Calculated properties

Within DFT-r2SCAN, ordered Al₀.₅Ga₀.₅O (Imm2) is found to have a volume per atom of 13.1 Å³ per atom.

Within MS0, NaS (Cmce) (remark: doubtful: it relaxed to a cell whose proportions differ from the given one's by over 8%) is found to have a volume per atom of 22.7 Å³ per atom. When NaS (R-3m) is measured, the volume is 26.23 Å³/atom (diffraction).

ordered HgTe₀.₅Se₀.₅ (P4̄m2) was studied in DFT-PBEsol, where its volume per atom equals 31.6 Å³ per atom.

Within Stillinger-Weber (force field), ordered Cd₀.₇₅Zn₀.₂₅S₀.₇₅Te₀.₂₅ (P3m1) ((0001) in-plane biaxial strain of +1.5%) is found to have a volume per atom of 25.8 Å³ per atom.

Within PET-OMAD-S (machine-learned potential), MoCu (P4/mmm) is found to have a volume per atom of 13.4 Å³ per atom.

Within r²SCAN+D3(BJ), BaRh2Ga (R-3m) is found to have a volume per atom of 23.4 Å³ per atom.

Within SevenNet-0 (machine-learned potential), CuAcF₆ (C2/m) (under 5 GPa) is found to have a volume per atom of 12.4 Å³ per atom.

Within GFN1-xTB (tight binding), TaSi₅C₆ (P3m1) is found to have a volume per atom of 11.7 Å³ per atom.

Ga₃GeCN₃ (Pm) (under 3 GPa) was studied in r²SCAN+D3(BJ)-ATM, where its volume per atom equals 11.3 Å³ per atom.

Within DFT-r2SCAN, B2 CoFe (Pm-3m) (+2.4% biaxial strain in the (110) plane) is found to have a volume per atom of 11.8 Å³ per atom. In the lab, unstrained CoFe (Pm-3m) shows a volume of 11.66 Å³/atom (diffraction).

Within SOGGA, In₂K (Imma) is found to have a volume per atom of 30.6 Å³ per atom.

TiHf₂Se₆ (R3̄) was studied in rVV10, where its volume per atom equals 24.7 Å³ per atom.

BaTe3 (P-421m) was studied in PET-OMat-S (machine-learned potential) (remark: doubtful), where its volume per atom equals 35.8 Å³ per atom.

Ni₂BaSi (R3̄m) was studied in MACE-MPA-0 (machine-learned potential), where its volume per atom equals 20.3 Å³ per atom.

Within DFT-r2SCAN, Hf2ZrNb6Mo3 (Cmmm) is found to have a volume per atom of 18.4 Å³ per atom.

Within r²SCAN+D3(BJ)-ATM, Rb₂P₃N₃ (Fmmm) is found to have a volume per atom of 24.5 Å³ per atom.

MnBaGe (P4/nmm) ((100) in-plane biaxial strain of -3%) was studied in r²SCAN+rVV10 (remark: doubtful: this method may have relaxed the cell to another structure than the given one), where its volume per atom equals 29.5 Å³ per atom. Measurements on unstrained MnBaGe (P4/nmm) find a volume of 26.93 Å³/atom (diffraction).

Ag2CdSiTe4 (I-42m) was studied in PBEsol+D3(BJ), where its volume per atom equals 29.4 Å³ per atom.

InGaBAlSb₄ (Pm) was studied in PET-OMAD-S (machine-learned potential), where its volume per atom equals 27.1 Å³ per atom.

AlBNP (P3m1) (-1% uniaxial strain along [1-100]) was studied in DFT-r2SCAN, where its volume per atom equals 11.4 Å³ per atom.

Within MS1, CsNaHgSe2 (I-4m2) is found to have a volume per atom of 31.5 Å³ per atom.

double perovskite Cs2AgSbBr6 (Fm-3m) was studied in DFT-PBEsol, where its volume per atom equals 34.0 Å³ per atom.

Within vdW-DF2, ZnAg₂GeTe₄ (I4̄2m) is found to have a volume per atom of 34.9 Å³ per atom.

Within DFT-HSE06, MnGe4S2Se3 (R3m) (remark: not the ground state) is found to have a volume per atom of 21.6 Å³ per atom.